CHGNet 0.3.0 (machine-learned potential) gives Ta4MoWCo2 (P4/mmm, tetragonal) (+2.25% biaxial strain in the (110) plane, other dimensions held) an energy relative to the unstrained cell of 19.18 meV/atom and a mean in-plane stress, positive in tension of 8.150 GPa.
As measured, Sb2O3 (phase not stated) has a density of 5.5 g/cm³ (specific gravity, commercial pigment or extender grade). DFT (PBE) predicts that Sb2O3 (Fdd2, orthorhombic) has a density of 3.616 g/cm³, a lattice constant c of 5.016 Å and a mean distance from the Sb site to its 4 nearest neighbours of 2.379 Å.
LAK gives RuNbO4 (Cmmm, orthorhombic) (+0.8% biaxial strain in the (100) plane) a density of states within about 0.2 eV of the Fermi level of 0.373 states/eV per atom, a spin polarisation near the Fermi level of -72.11 % and a largest spin moment on one atom of 0.822 μB.
HSE06@PBE predicts that a 2D form of SnPbSeTe has a theoretical band gap of 0.74 eV.
r2SCAN+D3(BJ) predicts that LiSr3TaO6 (R-3c, rhombohedral) has a volume of 13.9 Å³/atom.
DFT (PBEsol) predicts that VSe (Cmcm, orthorhombic) (at 2 GPa) has a longest distance from V to its first shell of neighbours of 2.550 Å and a change in volume of -2.169 %.
Experiment gives unstrained BAsO4 (I-4) a volume of 11.26 Å³/atom (diffraction). DFT (PBE) gives cristobalite-type BAsO4 (+3% uniaxial strain along [110]) a volume of 12.3 Å³/atom.
SevenNet-0+D3(BJ) (machine-learned potential) predicts that Na3As (Fm-3m, cubic) (-1.5% uniaxial strain along [110]) has an energy relative to the unstrained cell of 0.305 meV/atom and a uniaxial stress, positive in tension of -0.301 GPa.
DFT-LDA predicts that Sn5Cd3O8 (Cm) (+2.4% biaxial strain in the (001) plane, other dimensions held) has a theoretical band gap of 0.25 eV.
HSE06@PBE gives Y2InGaO6 (P-6m2, hexagonal) (at 6 GPa) a theoretical smallest direct gap of 4.438 eV.
SevenNet-l3i5 (machine-learned potential) gives Zn4Se3Te (P3m1, trigonal) an elastic constant C44 of 16.04 GPa, a Poisson's ratio (Hill average) of 0.340, a longitudinal speed of sound in a polycrystal of 3.846 km/s, a transverse speed of sound in a polycrystal of 1.892 km/s and an elastic Debye temperature of 215.7 K.
MACE-MPA-0 (machine-learned potential) gives InAlO3 (R3c, rhombohedral) a shear modulus (Hill average) of 91.25 GPa, a Young's modulus (Hill average) of 231.6 GPa, an elastic constant C11 of 344.3 GPa, an elastic constant C12 of 148.3 GPa, an elastic constant C13 of 84.70 GPa and an elastic constant C33 of 231.4 GPa.
Experiment gives Se (P3221) a volume of 27.26 Å³/atom (diffraction). PET-MAD-S 1.6+D3(BJ) (machine-learned potential) gives trigonal Se (P3221, trigonal) (remark: doubtful: it relaxed to a cell whose proportions differ from the given one's by over 8%) a volume of 27.6 Å³/atom.
DFT (PBE) predicts that Pd3Nb2S8 (Pbam, orthorhombic) (-1.5% biaxial strain in the (001) plane) has a longest distance from Pd to its first shell of neighbours of 2.515 Å and a strain normal to the (001) plane of 0.244 %.
HSE06 hybrid DFT gives Al2PAs (P3m1, trigonal) (+1.2% shear strain between [0001] and [1-100]) a theoretical smallest direct gap of 2.684 eV.
DFT (PBEsol) predicts that TiPd3Si3Ge (Pm, monoclinic) (remark: doubtful: it includes the strain energy of another functional's geometry) has an energy of formation of -0.51 eV/atom.